Simulation summary

Ru2Ir2CuAl3 [R-3m], (10-10) surface, 6.1 Å film; r2SCAN; computed band gap: 0.00 eV
Hf5In3 [P4/mmm], (110) surface, 10.9 Å film; HSE06; computed band gap: 0.00 eV
Al2AsBi(110) slab [#122], 6.4 Å film; r2SCAN; computed band gap: 0.17 eV
Sn4SbAs3S2Te8 [#8]; evGW@r2SCAN; computed band gap: 0.26 eV
Mg5Au4Ge [#123]; HISS; computed band gap: 0.00 eV
Sc2Mo2C3 [P-1]; r2SCAN; computed band gap: 0.00 eV
diamond cubic Si [Fd-3m], (311) surface, 9.8 Å film, hydrogen-capped; GW (G₀W₀@r2SCAN); computed band gap: 2.39 eV [experiment: bulk Si (diamond cubic, Fd-3m): band gap 1.1 eV]
KZnP, (11-20) film, about 8 Å thick, with Cs for the outermost K; HSE06; computed band gap: 1.96 eV
KAg2PSe4 [I-42m], (100) surface, 6.8 Å film; r2SCAN+rVV10; computed band gap: 1.58 eV
Ba2Sr6Ca [C2/m], (100) surface, 12.6 Å film; HSE06; computed band gap: 0.00 eV
ScPd4As2 [P42/mnm]; r2SCAN; computed band gap: 0.00 eV
In2GeSTe2(110) slab [#107], 5.9 Å film; r2SCAN; computed band gap: 0.00 eV
double perovskite Ba2MgMoO6; LDA; computed band gap: 2.08 eV [experiment: band gap 2.7 eV (powder, diffuse reflectance)]
TaCo6Ge6(10-11) slab [#191], 11.2 Å film; HSE06; computed band gap: 0.00 eV
Sc6SiSe3S2(010) slab [#12], 5.6 Å film; HSEsol; computed band gap: 0.00 eV
Ti4VN4(001) slab [#87], 6.3 Å film; PBEsol; computed band gap: 0.00 eV
CdCl2 [#166], sheet, 1 layer; HSE06@PBE; computed band gap: 5.31 eV [experiment: bulk CdCl2 (R-3m): band gap 6.4 eV (single crystal, near-normal-incidence reflectance)]
NaTmS2O8(010) slab [#11], 3.4 Å film; HISS; computed band gap: 4.69 eV
Rb2OsO4(101) slab [#121], 10.2 Å film; PBEsol; computed band gap: 1.25 eV
CsMgTlCl6 [#149]; LDA; computed band gap: 2.40 eV
SrB2C2 [#127]; r2SCAN+D3(BJ)-ATM+SOC; computed band gap: 0.00 eV
BaScAuS3(110) slab [#63], 7.6 Å film; HISS; computed band gap: 3.04 eV
KRbCdCl2Br2 [#63]; HSE06; computed band gap: 4.06 eV
La2Ni2GeSi [P-6m2], (11-20) surface, 6.1 Å film; r2SCAN; computed band gap: 0.00 eV